First-principles data

Formula; Symmetry; Case; Functional; Remark; Result; lab value
3R-molybdenum disulphide; R3m; (0001) in-plane biaxial strain of -2.4%; CHGNet 0.3.0+D3(BJ) (machine-learned potential); -; cell volume per atom 17.0 Å³ per atom; unstrained MoS2 (R3m): volume = 17.68 Å³/atom (diffraction)
KNaRb2Se2; P4mm; -; TASK; -; calculated min. direct gap 4.031 eV; -
InGa₃P₂Sb₂; R3m; shear strain of +4.5% between the [11-20] and [1-100] directions; HISS; -; "elastic strain energy 7.946 meV atom⁻¹; shear component of the stress tensor 1.834 GPa"; -
Pb₃CdSeTe₃; Amm2; -; PET-OMAD-S (machine-learned potential); -; formation energy from the elements -0.36 eV atom⁻¹; -
Cr2Zn; I4/mmm; on the lattice of Cr2Al; PET-OMat-S (machine-learned potential); without LO-TO splitting; highest phonon wavenumber at q = 0 (without LO–TO splitting) 245 cm-1; -
SrBiBS4; C2/m; +1.2% biaxial strain in the (100) plane; r2SCAN meta-GGA; -; "lattice parameter along the a axis 14.37 Å; b-axis lattice constant 6.274 Å; length of lattice vector c 7.683 Å; density ρ 4.279 g/cc; average nearest-neighbor distance 2.190 Å; shortest B–neighbor distance in the first coordination shell 1.797 Å"; -
WMo₂S₄Te₂; Cm; -; rVV10; -; bulk modulus B_0 50 GPa; -
Hf₃S₃Se₂Te; R3; -; PET-OMAD-S+D3(BJ) (machine-learned potential); -; cell volume per atom 22.2 Å³ per atom; -
AuGaTe₂; P1; (001) in-plane biaxial strain of +1%; HSE06+D3(BJ); -; calculated energy band gap 0.93 eV; -
Zn₄SSeTe₂; Cm; uniaxial strain ∥ [010]: +3%; WC; -; calculated energy band gap 0.21 eV; -
Ga₅As₄Sb; I-4m2; -; PET-OMAD-S (machine-learned potential); -; formation energy from the elements -0.26 eV atom⁻¹; -
Ta₂Nb₂CN; P3m1; (11-20) in-plane biaxial strain of -1%; GGA-PBEsol; -; cell volume per atom 13.3 Å³ per atom; -
Ag₄CuAl₅; P-6m2; -; optB86b-vdW; -; DOS near E_F (about ±0.2 eV) 0.246 states/eV per atom; -
MgZn₃Se₂Te₂; P3m1; -; PET-MAD-S 1.6 (machine-learned potential); -; bulk modulus B_0 47 GPa; -
Zr₃SnO₈; P-43m; -; HSE12s+SOC; -; calculated energy band gap 6.17 eV; -
Ca4SeTe3; R3m; -; HSE06 hybrid DFT; -; "calculated min. direct gap 3.539 eV; orientationally averaged effective hole mass (harmonic average) 1.672 m_0"; -
Na3PTe4; I-43m; -; HSE06 hybrid DFT; -; calculated min. direct gap 0.468 eV; -
Cu₂AgSn₂; P-3m1; -; HSE06 hybrid DFT; -; calculated energy band gap 0.00 eV; -
HfZr4Au; P4/mmm; -; GGA-PBEsol; -; cell volume per atom 21.1 Å³ per atom; -
BSiSbN4; R3; on the lattice of BSiPN4; GGA-PBEsol; doubtful: two programs disagree under PBEsol; calculated min. direct gap 3.875 eV; -
Cd2SnSiSb4; I-42m; -; GGA-PBEsol; without LO-TO splitting; highest phonon wavenumber at q = 0 (without LO–TO splitting) 331 cm-1; -
K₄H₃Br; Pmmm; -; r2SCAN meta-GGA; -; "density ρ 1.820 g/cc; average nearest-neighbor distance 2.895 Å; lattice parameter along the a axis 4.175 Å; b-axis lattice constant 6.162 Å; length of lattice vector c 8.486 Å; mean nearest-neighbour (NN) distance of potassium for a coordination number of 6 3.014 Å"; -
AcSCl; F-43m; (111) in-plane biaxial strain of +1%; PET-OMat-S (machine-learned potential); -; cell volume per atom 29.5 Å³ per atom; -
Pb4Cd2S3Se3; C2/m; -; PET-OMat-S (machine-learned potential); -; cell volume per atom 26.4 Å³ per atom; -
NaLiCa₂SbP; Pm; -; GGA-PBEsol; -; bulk modulus B_0 35 GPa; -
TiPt₂S₂Se₄; P3m1; (0001) in-plane biaxial strain of -0.5%; r2SCAN+D3(BJ)-ATM; -; "elastic strain energy 0.495 meV atom⁻¹; mean biaxial stress (tension positive) -0.821 GPa"; -
CaCu₂Zn₂; I4/mmm; -; HSE06 hybrid DFT; -; min. optical phonon freq. at Γ (imag. as negative) 90.94 cm-1; -
CaOs₂Al₃; P4/mmm; -; DFT-LDA; -; formation energy from the elements -0.32 eV atom⁻¹; -
Pb2ZnS3; C2/m; -; HSE06 hybrid DFT; -; calculated energy band gap 1.17 eV; -
BiAuTe2; R-3m; -; HSE06 hybrid DFT; -; calculated energy band gap 1.08 eV; -
Ti₂Ta₄CN₅; P3m1; -; TM; doubtful: it includes the strain energy of another functional's geometry; formation energy from the elements -1.16 eV atom⁻¹; -
Ta₂Si₃C₅; P3m1; -; r2SCAN meta-GGA; -; DOS near E_F (about ±0.2 eV) 0.281 states/eV per atom; -